First-principles data

Calculations on Hg2MgZnSe4 [C2] with PET-MAD-S 1.6 (machine-learned potential) yield a V/N of 26.9 Å³ per atom.
Calculations on MoCu5 [Cmmm] with PET-OMat-S (machine-learned potential) yield a lowest optical phonon frequency at Γ (imaginary shown as negative) of -55.53 1/cm.
Calculations on HgMnBr6 [C2/m] with HSE yield a calculated VBM–CBM gap of 0.55 eV.
Calculations on Cr3Al4Ga4 [Cm] with BEEF-vdW (remark: doubtful: it includes the strain energy of another functional's geometry) yield a formation energy of -0.05 eV per atom.
With GGA-PBEsol, we obtain for WFe2Pt [I-4m2] an electronic DOS in a window of about ±0.2 eV centered on the Fermi energy of 0.806 states/eV per atom, an average electron speed at the Fermi level of 3.489 10⁵ m/s, a spin polarisation in the vicinity of the Fermi level of -32.32 %, a highest spin magnetic moment among all atomic sites of 1.962 Bohr magnetons, an E_MAE (easy axis > 0) of 0.051 meV per atom and a magnetocrystalline anisotropy energy density (positive for an easy axis) of 0.628 MJ/m³.
Calculations on WMo2O6 [C222] with HSE yield an electronic DOS in a window of about ±0.2 eV centered on the Fermi energy of 0.507 states/eV per atom.
With WC, we obtain for rutile (titania) a calculated VBM–CBM gap of 1.79 eV. Experiment gives TiO2 (P42/mnm) a band gap of 3.0 eV (rutile, direct).
With rVV10, we obtain for C17Fe5PdO16 [P-1] a B0 of 12 GPa.
With GGA-PBEsol, we obtain for MnAg2 [C2/m] a V/N of 15.8 Å³ per atom.
Calculations on zircon-type lutetium orthovanadate [I41/amd] (-0.5% uniaxial strain along [110]) with HLE16 yield a conduction-band effective mass of 1.62 mₑ.
Calculations on Co3Pt4Cu5 [P3m1] with HSE (remark: doubtful: the cell isn't fully relaxed) yield a net magnetic moment μ of 0.50 μ_B/atom.
With r²SCAN, we obtain for AgCrTe2 [Cm] (remark: not the ground state) a formation energy of -0.29 eV per atom.
With PBEsol+DMFT, we obtain for MnGa2SbO8 [Cmmm] (at 5 GPa) a largest persistent d-electron local moment in the paramagnet of 2.257 Bohr magnetons, a maximum short-time (τ = 0) d-shell moment of 2.664 Bohr magnetons and an effective mass enhancement of 1.910.
With r2SCAN+SOC, we obtain for In7Te [Fm-3m] (+0.8% uniaxial strain along [111]) a calculated VBM–CBM gap of 0.00 eV.
Calculations on V5Cr3 [P4/mmm] with PET-OMat-S (machine-learned potential) (remark: without LO-TO splitting) yield a highest Γ-point phonon frequency of 307 1/cm.
With HSE, we obtain for La3Y3P2As4 [C2] (+3% uniaxial strain along [010]) a calculated VBM–CBM gap of 0.00 eV.
With r²SCAN, we obtain for Ni3Co [P63/mmc] (+1.2% biaxial strain in the (0001) plane) a V/N of 10.8 Å³ per atom.
Calculations on β-acetonitrile (methyl cyanide) with SevenNet-0+D3(BJ) (machine-learned potential) yield a V/N of 9.2 Å³ per atom. In experiments on it, the volume is 10.74 Å³/atom (206 K, diffraction).
Calculations on CaFeN3 [Cmcm] with r²SCAN yield a calculated VBM–CBM gap of 0.00 eV.
With GGA-PBEsol, we obtain for FeCo2S4 [C2/m] a mean bond length between the Co site and its 6 nearest neighbours of 2.252 Å.
With r²SCAN, we obtain for Na2YAsO4 [P2/m] a conduction-band effective mass of 0.47 mₑ.
Calculations on CaFeIrGe2 [F222] (I-4m2 order) with EV93 yield an electronic DOS in a window of about ±0.4 eV centered on the Fermi energy of 0.749 states/eV per atom, a spin polarisation in the vicinity of the Fermi level of -38.82 % and a highest spin magnetic moment among all atomic sites of 1.938 Bohr magnetons.
With v2-sregTM, we obtain for Nb4PbGaC2 [P-6m2] an electronic DOS in a window of about ±0.2 eV centered on the Fermi energy of 0.463 states/eV per atom.
With PET-OMat-S (machine-learned potential), we obtain for Ag2CoNiAl4 [P4mm] an elastic stiffness c44 of 25.93 GPa, a Poisson's ratio (Voigt–Reuss–Hill average) of 0.372, a longitudinal acoustic velocity (polycrystalline average) of 4.921 km s⁻¹, a polycrystalline shear wave velocity of 2.223 km s⁻¹ and a ΘD (elastic) of 307.7 K.